Within MS2, a sheet of tungsten(IV) telluride is found to have an electronic DOS in a window of about ±0.2 eV centered on the Fermi energy of 0.153 states/eV per atom. ordered Si₂.₅Ge₀.₅C₂ in P3m1 was studied in GFN1-xTB (tight binding), where its electronic DOS in a window of about ±0.2 eV centered on the Fermi energy equals 0.188 states/eV per atom. Within GGA-PBEsol, intermetallic ZrVW in Imma is found to have an electronic DOS in a window of about ±0.2 eV centered on the Fermi energy of 1.196 states/eV per atom. Within PBE+D3(BJ), ReSeTe in P-6m2 is found to have an electronic DOS in a window of about ±0.2 eV centered on the Fermi energy of 0.874 states/eV per atom, an electron spin polarization in an energy window around E_F of 11.35 % and a largest single-site spin moment (m_max) of 0.463 μB. Within GGA-PBE, GaSbP₂ in P-4m2 (on the lattice of GaAlP2) is found to have an electronic DOS in a window of about ±0.2 eV centered on the Fermi energy of 0.581 states/eV per atom. V₂Se₅ (vanadium selenide) in I4/mmm (at 6 GPa) was studied in LAK (remark: doubtful: the average over energy may be far from the value at the Fermi level itself, and can even change the other way), where its electronic DOS in a window of about ±0.2 eV centered on the Fermi energy equals 0.551 states/eV per atom. intermetallic YHfRu₂ in P4/mmm (-3.6% biaxial strain in the (001) plane, other dimensions held) was studied in PW91, where its electronic DOS in a window of about ±0.2 eV centered on the Fermi energy equals 0.375 states/eV per atom and its average v_F equals 7.341 10⁵ m/s. Within GFN1-xTB (tight binding), BC8 germanium (+1.5% biaxial strain in the (110) plane) is found to have an electronic DOS in a window of about ±0.2 eV centered on the Fermi energy of 0.182 states/eV per atom, a strain-induced change in total energy of 3.637 meV/atom and an average in-plane stress (tensile positive) of 1.645 GPa. Within GGA-PBE, Ga₄As₃N in P-43m (remark: doubtful) is found to have an electronic DOS in a window of about ±0.2 eV centered on the Fermi energy of 0.092 states/eV per atom. intermetallic FePt₂Ni₄ in R-3m (-2.4% biaxial strain in the (0001) plane) was studied in RPBE, where its electronic DOS in a window of about ±0.2 eV centered on the Fermi energy equals 1.313 states/eV per atom, its electron spin polarization in an energy window around E_F equals -72.52 % and its largest single-site spin moment (m_max) equals 2.846 μB. Within revPBE, α-MnS in Fm-3m (+2.4% biaxial strain in the (001) plane, other dimensions held) (remark: not the ground state) is found to have an electronic DOS in a window of about ±0.2 eV centered on the Fermi energy of 0.430 states/eV per atom, an average v_F of 4.876 10⁵ m/s, an electron spin polarization in an energy window around E_F of 14.32 % and a largest single-site spin moment (m_max) of 4.277 μB. When unstrained MnS (α, Fm-3m) is measured, the ordered moment is 5 μB (for Mn, 4.2 K). intermetallic Ag₄Cu₃Al in Pmm2 (+1% biaxial strain in the (100) plane) was studied in GGA-PBEsol, where its electronic DOS in a window of about ±0.2 eV centered on the Fermi energy equals 0.295 states/eV per atom, its strain-induced change in total energy equals 1.342 meV/atom and its average in-plane stress (tensile positive) equals 1.730 GPa. CaCuOS in Pmmm was studied in GGA-PBEsol (remark: doubtful), where its electronic DOS in a window of about ±0.2 eV centered on the Fermi energy equals 0.230 states/eV per atom. CuGaTe2 in R-3m (on the lattice of CuAlTe2) was studied in GGA-PBEsol, where its electronic DOS in a window of about ±0.2 eV centered on the Fermi energy equals 0.571 states/eV per atom and its average v_F equals 7.494 10⁵ m/s. PbTi2ZrO6 in I-42m was studied in GGA-PBE, where its electronic DOS in a window of about ±0.2 eV centered on the Fermi energy equals 0.537 states/eV per atom, its electron spin polarization in an energy window around E_F equals 36.92 % and its largest single-site spin moment (m_max) equals 0.371 μB. Within LAK, Sn2GeSi in P3m1 is found to have an electronic DOS in a window of about ±0.2 eV centered on the Fermi energy of 0.185 states/eV per atom. Within GGA-PBE, ordered ZnS₀.₂₅Se₀.₇₅ in P4/mmm (remark: doubtful) is found to have an electronic DOS in a window of about ±0.2 eV centered on the Fermi energy of 0.244 states/eV per atom. Within rev-vdW-DF2, Ge₂SbGaTe₅ in P3m1 is found to have an electronic DOS in a window of about ±0.2 eV centered on the Fermi energy of 0.300 states/eV per atom. Within GFN1-xTB (tight binding), SnSi4Ge5 in R3m (-1.5% biaxial strain in the (10-10) plane, other dimensions held) is found to have an electronic DOS in a window of about ±0.2 eV centered on the Fermi energy of 0.058 states/eV per atom, a strain-induced change in total energy of 6.088 meV/atom and an average in-plane stress (tensile positive) of -2.751 GPa. W2MoCrN4 in P-3m1 (+0.75% uniaxial strain along [11-20]) was studied in r²SCAN (remark: doubtful), where its electronic DOS in a window of about ±0.2 eV centered on the Fermi energy equals 0.423 states/eV per atom. Within GGA-PBEsol, WB2 in R-3m is found to have an electronic DOS in a window of about ±0.2 eV centered on the Fermi energy of 0.295 states/eV per atom, an intraband plasma frequency ω_p (isotropic average) of 6.732 eV, an ab-plane unscreened plasma frequency of 6.068 eV, a ħω_p,c of 7.895 eV, a bulk resistivity × MFP, directional mean of 8.161 10⁻¹⁶ Ω m² and a basal-plane resistivity scaling figure of merit (ρ_0λ) of 9.399 10⁻¹⁶ Ω m². WTiS₂Te₂ in P-6m2 was studied in PBE+D3(BJ), where its electronic DOS in a window of about ±0.2 eV centered on the Fermi energy equals 0.571 states/eV per atom, its electron spin polarization in an energy window around E_F equals 26.62 % and its largest single-site spin moment (m_max) equals 0.213 μB. Within PBE+SOC, a sheet of TaWS₂Se₂ (-1.6% uniaxial strain in its plane, at right angles to a shortest lattice vector) is found to have an electronic DOS in a window of about ±0.2 eV centered on the Fermi energy of 0.480 states/eV per atom. Within WC, intermetallic Fe₂Co in R32 is found to have an electronic DOS in a window of about ±0.2 eV centered on the Fermi energy of 1.391 states/eV per atom. Within GGA-PBE, Ti4NbN5 in C2/m (-2% uniaxial strain along [100]) is found to have an electronic DOS in a window of about ±0.2 eV centered on the Fermi energy of 0.432 states/eV per atom, a strain-induced change in total energy of 4.734 meV/atom and a longitudinal stress in uniaxial tension (+) or compression (−) of -7.589 GPa. B2 TiRu in Pm-3m was studied in rSCAN, where its electronic DOS in a window of about ±0.2 eV centered on the Fermi energy equals 0.229 states/eV per atom and its average v_F equals 7.331 10⁵ m/s. Within r²SCAN, Sn₂Mg₃As₂O₂ in I4/mmm is found to have an electronic DOS in a window of about ±0.2 eV centered on the Fermi energy of 0.031 states/eV per atom. Within WC, CoPt2Cu2 in R3m (+3% uniaxial strain along [11-20]) is found to have an electronic DOS in a window of about ±0.2 eV centered on the Fermi energy of 0.809 states/eV per atom, an electron spin polarization in an energy window around E_F of -54.99 % and a largest single-site spin moment (m_max) of 1.780 μB. Within GGA-PBE, FeCo₂Te₄ (iron cobalt telluride) in C2/m (at 5 GPa) is found to have an electronic DOS in a window of about ±0.2 eV centered on the Fermi energy of 0.640 states/eV per atom, an electron spin polarization in an energy window around E_F of -5.26 % and a largest single-site spin moment (m_max) of 0.747 μB. intermetallic Pd₂Fe₃ in I4/mmm was studied in GGA-PBE, where its electronic DOS in a window of about ±0.2 eV centered on the Fermi energy equals 0.691 states/eV per atom, its electron spin polarization in an energy window around E_F equals -52.96 % and its largest single-site spin moment (m_max) equals 2.866 μB. Within LDA, rocksalt zirconium(III) nitride in Fm-3m is found to have an electronic DOS in a window of about ±0.2 eV centered on the Fermi energy of 0.316 states/eV per atom, an average v_F of 10.68 10⁵ m/s, a Voigt–Reuss–Hill shear modulus of 167.4 GPa, a polycrystalline Young's modulus (Hill) of 418.6 GPa, a C11 of 619.7 GPa and a C12 of 109.7 GPa. Measurements on it find a shear modulus of 159 GPa (NaCl type), a Young's modulus of 510 GPa (fcc), a C11 of 471 GPa (rock salt) and a C12 of 88 GPa (295 K, neutron scattering). Within LAK, In₃NAs₂ in P3m1 is found to have an electronic DOS in a window of about ±0.2 eV centered on the Fermi energy of 0.092 states/eV per atom.